Computed values

DFT (PBEsol) run on Ca2Cu3ZnGe4 in P-4m2, No. 115, neutral vacant Cu site (5-fold site), 30-atom cell, μi = μi(pure element) finished: formation energy = 0.76 eV
DFT (PBEsol) run on Hf5TiN5 in C2/m, No. 12 finished: volume = 12.0 Å³ per atom
r²SCAN+SOC run on Nb3V2C2N3 in P3m1 finished: density of states within about 0.4 eV of the Fermi level = 0.505 states/eV per atom
r²SCAN+D3(BJ)+SOC run on Rh2As2TeSe in P21, No. 4 finished: volume = 18.6 Å³ per atom
HISS run on (100)-oriented KAg2PSe4 surface in I-42m, No. 121, 6.8-Å-thick slab finished: theoretical band gap = 2.64 eV
BLYP run on Ca2ZnGa4Al3 in C222, No. 21 finished: density of states within about 0.4 eV of the Fermi level = 0.229 states/eV per atom
r2SCAN meta-GGA run on ScPt6In in P4/mmm, No. 123, substitutional Al on the In site, site fraction 1/4 finished: lattice constant a = 3.990 Å, lattice constant c = 7.953 Å, mean distance from the doped site to its 12 nearest neighbours = 2.780 Å, change in volume per atom = -1.148 %
SevenNet-l3i5 (machine-learned potential) run on Sr11Ca in P4/mmm, No. 123, neutral vacant Sr site (site 2 of 5), 24-atom host supercell, Sr-rich regime finished: formation energy = 0.25 eV
AM05 run on (100)-oriented Ga5P4As surface in I-4m2, No. 119, 7.8-Å-thick slab finished: ionization potential = 5.04 eV
DFT-LDA run on (010)-oriented In2AlAs3 surface in Imm2, No. 44, 6.3-Å-thick slab (remark: doubtful: it includes the strain energy of another functional's geometry) finished: surface energy = 0.73 J/m²
DFT (PBEsol) run on YRhAu2 in I4/mmm, neutral Au-on-Rh antisite, 36-atom cell, from the pure elements finished: formation energy = -0.48 eV
r²SCAN+rVV10 run on Ba3In2O4S2 in I4/mmm, No. 139, neutral vacant O site, 33-atom cell, μi = μi(pure element) finished: formation energy = 3.56 eV
HSE06 hybrid DFT run on LiSr2RuO6 in P21/c, No. 14 finished: density of states within about 0.4 eV of the Fermi level = 0.024 states/eV per atom, spin polarisation near the Fermi level = 81.66 %, largest spin moment on one atom = 0.546 μB
DFT (PBEsol) run on (001)-oriented FePSe surface in P21/c, No. 14, 7.9-Å-thick slab finished: theoretical band gap = 0.00 eV
DFT-LDA run on TiS in P-6m2, No. 187, substitutional N on the S site, site fraction 1/18 finished: density of states within about 0.4 eV of the Fermi level = 0.464 states/eV per atom
r2SCAN meta-GGA run on SrRuRhSi2 in I-4m2, No. 119 finished: volume = 18.2 Å³ per atom
HSE06 hybrid DFT run on Ga7Al3 in P-1, No. 2, substitutional Sn on the Ga site (site 4 of 4), site fraction 1/28 (remark: doubtful: it includes the strain energy of another functional's geometry) finished: substitution energy = 0.29 eV
DFT (PBEsol) run on Zr3Fe2Rh, (110)-oriented slab, slab thickness ca. 9 Å, Miller indices {110} referred to the underlying cubic lattice finished: lattice constant a = 4.488 Å, lattice constant b = 9.534 Å, mean distance to the nearest neighbour = 2.604 Å, height between the outermost atoms = 6.853 Å
HSE06 hybrid DFT run on Sr8AuP5 in I-4, No. 82, neutral vacant Sr site (site 1 of 2), 28 atoms per supercell finished: theoretical widest gap near the Fermi level = 0.868 eV, theoretical gap between filled and empty levels = 0.274 eV, net spin moment of the cell = 2 μB, largest spin moment on one atom = 0.522 μB
HSE06 hybrid DFT run on (010)-oriented Al2NP surface in Cm, No. 8, 5.2-Å-thick slab finished: theoretical smallest direct gap = 1.798 eV
r²SCAN+rVV10 run on (10-10)-oriented La3CoAl3Si2 surface in P-62m, No. 189, 12.2-Å-thick slab finished: work function = 2.72 eV
r2SCAN meta-GGA run on (100)-oriented ZrCoSi surface in P4/nmm, No. 129, 16.7-Å-thick slab finished: mean distance to the nearest neighbour = 2.425 Å, distance between the film's outermost nuclei = 15.18 Å, shortest distance between two atoms = 2.237 Å
DFT (PBEsol) run on 3R beta-CuCNS in R3m, Sb substituting for S, 1 in 8 finished: theoretical widest gap near the Fermi level = 1.456 eV, theoretical gap between filled and empty levels = 0.000 eV [measured: undoped CuCNS (beta, hexagonal (rhombohedral), R3m): band gap = 3.6 eV (powder, UV-visible absorption)]
DFT-LDA run on Li2TeI6, neutral Li-on-Te antisite in a sheet, 63-atom cell finished: net spin moment of the cell = 3 μB, largest spin moment on one atom = 0.346 μB